First-principles data

With MS2, we obtain for CoIr2MgC (P4/mmm) a net spin moment of 0.32 μ_B/atom.
With PBEsol+SOC, we obtain for Nb2VTiS8 (P-3m1) a net spin moment of 0.08 μ_B/atom.
With rVV10, we obtain for MnGeI4 (C2/m) a net spin moment of 0.83 μ_B/atom.
Calculations on Pt3Mo (Pm-3m) with rSCAN yield a net spin moment of 0.53 μ_B/atom.
Calculations on Co2MnCrZr2 (Cmcm) ((100) plane strained biaxially by +1.5%) with r²SCAN (remark: doubtful: it relaxed to a cell whose proportions differ from the given one's by over 8%) yield a net spin moment of 1.14 μ_B/atom.
Calculations on Zn4Cu3Mn (P4/mmm) ((100) plane strained biaxially by +1.5%) with PBEsol yield a net spin moment of 0.33 μ_B/atom.
With PBEsol, we obtain for Fe6Cu3PdNi2 (P4/mmm) (-2.25% biaxial strain in the (001) plane, other dimensions held) a net spin moment of 1.40 μ_B/atom.
Calculations on CdCoC4N4Se4 (I-4) with r²SCAN yield a net spin moment of 0.21 μ_B/atom.
Calculations on Bi2FeCoO8 (Cmmm) with HSE06 yield a net spin moment of 0.41 μ_B/atom.
Calculations on MnZnAsO (P4/nmm) (udud magnetic order) with LDA yield a net spin moment of 0.00 μ_B/atom.
Calculations on GdLa6Se8 (Fm-3m) with PBEsol+U+SOC yield a net spin moment of 0.49 μ_B/atom.
With vdW-DF-C09, we obtain for Co5Sc (P6/mmm) a net spin moment of 1.07 μ_B/atom.
Calculations on In4V2Ca (I4/mmm) with r²SCAN+rVV10 (remark: not the ground state) yield a net spin moment of 0.63 μ_B/atom.
With PBEsol, we obtain for Ga2Ti6C (Fm-3m) a net spin moment of 0.21 μ_B/atom.
With LDA+SOC, we obtain for UPd2Si2 (I4/mmm) (+1.2% biaxial strain in the (001) plane) a net spin moment of 0.00 μ_B/atom.
With r²SCAN, we obtain for lanthanum ferrite (Imma) a net spin moment of 0.00 μ_B/atom. When LaFeO3 (orthorhombic perovskite, Pnma) is measured, the saturation moment per atom is 0.0088 μB (single crystal, in a saturating field, weak ferromagnetic moment of canted antiferromagnet).
With PBEsol, we obtain for Heusler Co2MnSi (+2.4% (001) biaxial strain, out-of-plane dimension fixed) a net spin moment of 1.25 μ_B/atom. In experiments on unstrained Co2MnSi (Fm-3m), the saturation moment per atom is 1.235 μB (polycrystal, 4.2 K, magnetisation at 70 kOe).
With r²SCAN, we obtain for WFeNi6 (P4/mmm) (at 2.5 GPa) a net spin moment of 0.69 μ_B/atom.
Calculations on SrCoNiP2 (F222) (I-4m2 order) with PBEsol yield a net spin moment of 0.00 μ_B/atom.
With r²SCAN, we obtain for MnCdS2 (Cm) a net spin moment of 0.00 μ_B/atom.
With PBEsol, we obtain for Nb3CrN4 (R-3m) (on the lattice of Hf3CrN4) (remark: doubtful) a net spin moment of 0.29 μ_B/atom.
Calculations on Ni4VHf3 (P4/mmm) with PBEsol+SOC yield a net spin moment of 0.21 μ_B/atom.
With r²SCAN, we obtain for Co9FeCr2N3 (P-3m1) a net spin moment of 1.57 μ_B/atom.
With rev-vdW-DF2, we obtain for MoSrF6 (R-3m) a net spin moment of 0.25 μ_B/atom.
Calculations on Cu4Ti3 (I4/mmm) with SOGGA yield a net spin moment of 0.05 μ_B/atom.
Calculations on MnSb4Se7 (C2/m) (spins parallel) with LDA+U yield a net spin moment of 0.42 μ_B/atom.
Calculations on MnFe2PdCo2 (P4mm) with r²SCAN-L yield a net spin moment of 2.24 μ_B/atom.
With LDA, we obtain for PdCo (R-3m) (at 12 GPa) a net spin moment of 1.05 μ_B/atom. Experimentally, PdCo (Fm-3m) at ambient pressure has a saturation moment per atom of 1.16 μB (extrapolated to 0 K and infinite field, magnetic induction).
With PBEsol+SOC, we obtain for Sn3Np (P4/mmm) ((100) plane strained biaxially by +1.5%) a net spin moment of 0.00 μ_B/atom.
Calculations on TiScNa2O4 (P2/m) with TASK yield a net spin moment of 0.12 μ_B/atom.
With HSE06, we obtain for CoSnO3 (R-3) a net spin moment of 0.60 μ_B/atom.
Calculations on MnFe4AgSe8 (F-43m) with HSE06 (remark: not the ground state) yield a net spin moment of 1.14 μ_B/atom.